At the PET-OMAD-S+D3(BJ) (machine-learned potential) level, BiI2Br (space group P1, triclinic) shows a volume of 36.0 Å³ per atom. At the HSE06 hybrid DFT level, Rh4Al (space group I4/m, tetragonal) shows a formation energy of -0.51 eV per atom. According to DFT (PBEsol), PtPd3Cu3 (space group R-3, rhombohedral) has a density of states within about 0.4 eV of the Fermi level of 0.932 states/eV per atom, a shear modulus (Hill average) of 57.93 GPa, a Young's modulus (Hill average) of 158.4 GPa, an elastic constant C11 of 302.1 GPa, an elastic constant C12 of 161.3 GPa and an elastic constant C13 of 134.4 GPa. According to AM05, the Fe_Ga defect in chalcopyrite copper gallium sulfide (1 out of 8) (remark: doubtful: the moment doesn't fit the electron count, so bands are partly filled on this k-mesh) has a net spin moment of the cell of 4.84 μB and a largest spin moment on one atom of 3.387 μB. At the vdW-DF3-opt2 level, Ti3TaCu2 (space group P4/mmm, tetragonal) shows a density of states within about 0.4 eV of the Fermi level of 1.197 states/eV per atom. According to HSE06 hybrid DFT, Cu2ZnI4 (space group P-42m, tetragonal) has a theoretical widest gap near the Fermi level of 2.749 eV and a theoretical gap between filled and empty levels of 2.749 eV. In experiments on Cu2ZnI4 (I-42m), the band gap is 3.1 eV (film, optical absorption). According to DFT-LDA, the (10-10) surface of La4In3 (space group R-3, rhombohedral) (slab thickness = 8.4 Å) has a work function of 3.32 eV. According to DFT-LDA, the Vac_As^{0} defect in AlB3P3As (space group Pm, monoclinic) (32-site supercell, all Δμ = 0 relative to the elemental phases) (remark: doubtful: it includes the strain energy of another functional's geometry) has a formation energy of 2.93 eV. At the HSE06 hybrid DFT level, the (010) surface of ordered Si0.5Ge0.5 (space group P21/m, monoclinic) (H-terminated 5.9 Å slab) shows a distance between the film's outermost nuclei other than H of 3.981 Å and a shortest distance between two atoms other than H of 2.347 Å. According to r2SCAN meta-GGA, Sc3Zn4Si2 (space group P-62m, hexagonal) has a bulk modulus of 102 GPa. According to rVV10, SnPt3S8 (space group P2/m) (remark: without LO-TO splitting) has a highest zone-center phonon frequency of 330 cm⁻¹. According to MACE-MPA-0 (machine-learned potential), FeAg6Cu2 (space group Fmmm) has a volume of 16.2 Å³ per atom. According to r2SCAN meta-GGA, RbKAuP (space group Ama2) has a lattice constant a of 6.316 Å, a lattice constant b of 7.502 Å and a lattice constant c of 10.04 Å. According to DFT (PBEsol), the Zn_Sn defect in L12 Pt3Sn (space group Pm-3m, cubic) (11.1% Zn substitution) has a density of states within about 0.4 eV of the Fermi level of 0.399 states/eV per atom. At the DFT (PBEsol) level, the As_Pd defect (4-fold site) in Pd2Si (palladium silicide) (space group P31m, trigonal) (1 out of 18) shows a density of states within about 0.4 eV of the Fermi level of 0.221 states/eV per atom. According to HSE06 hybrid DFT, the Vac_O^{0} defect (site 6 of 6) in Cd3InAlO6 (space group R3m, rhombohedral) (33-site supercell, all Δμ = 0 relative to the elemental phases) (remark: doubtful: it includes the strain energy of another functional's geometry) has a formation energy of 3.58 eV. At the DFT (PBEsol) level, the W_Al defect (6-fold site) in delta-Pd2Al3 (space group P-3m1, trigonal) (1 out of 18) shows a density of states within about 0.4 eV of the Fermi level of 0.379 states/eV per atom. At the r2SCAN meta-GGA level, TiV2Ge2 (space group P4/mbm, tetragonal) shows a volume of 14.5 Å³ per atom. At the PBEsol+DMFT level, epsilon′-iron monohydride shows a largest lasting moment of a d shell in the paramagnet of 1.478 μB and a largest instantaneous moment of a d shell of 2.201 μB. At the DFT (PBEsol) level, MgZn5STe4Se (space group Pm, monoclinic) shows a theoretical band gap of 0.91 eV. According to r2SCAN meta-GGA, Cl substituting for F in LiOsF6 (space group R-3) (16.7% Cl) has a net spin moment of the cell of 3 μB and a largest spin moment on one atom of 1.625 μB. At the MACE-MPA-0 (machine-learned potential) level, Rh2PdZn3 (space group P4/mmm, tetragonal) shows a volume of 14.0 Å³ per atom. According to SOGGA11, Mn substituting for Mo in Ti4MoCu3 (space group P4/mmm) (1 in 4) has a density of states within about 0.4 eV of the Fermi level of 1.129 states/eV per atom, a spin polarisation near the Fermi level of 3.23 % and a net spin moment of the cell of 6.012 μB. According to r2SCAN meta-GGA, the Pd_Rh defect in La3Ir7Rh2 (space group C2/m, monoclinic) (1 out of 6) has a substitution energy of -0.15 eV. According to DFT (PBEsol), La4CoCl5 (space group C2/m) (remark: without LO-TO splitting) has a highest zone-center phonon frequency of 214 cm⁻¹. According to PET-MAD-S 1.6 (machine-learned potential), TaW2Mo8 (space group C2/m, monoclinic) has a volume of 16.0 Å³ per atom. According to DFT (PBEsol), Fe substituting for Ge (site 3 of 3) in CaGeO3 wollastonite (space group P-1) (1 in 6) has a substitution energy of 2.35 eV. At the r2SCAN meta-GGA level, wolframite indium niobate shows a lattice constant a of 4.858 Å, a lattice constant b of 5.798 Å and a lattice constant c of 5.154 Å. As measured, it has a = 4.836, b = 5.771, c = 5.144 Å (powder X-ray diffraction, on the paper's own axes). According to MACE-MPA-0 (machine-learned potential), the (110) surface of V2Pd3 (space group I4/mmm, tetragonal) (slab thickness = 7.6 Å) has a surface energy of 1.87 J/m². According to DFT (PBEsol), Co4Ni3 (space group Immm, orthorhombic) has a density of states within about 0.2 eV of the Fermi level of 1.056 states/eV per atom, a spin polarisation near the Fermi level of -71.15 % and a largest spin moment on one atom of 1.705 μB. At the DFT (PBEsol) level, a (100) film of Ti2MoAl3 (~8 Å thick, indexed on the ordered crystal's axes, outermost Al replaced by Ge) shows a density of states within about 0.2 eV of the Fermi level of 0.666 states/eV per atom. According to r2SCAN+D4, the (10-10) surface of MgLa3Al2 (space group P-3m1, trigonal) (slab thickness = 9.3 Å) has a surface energy of 1.01 J/m².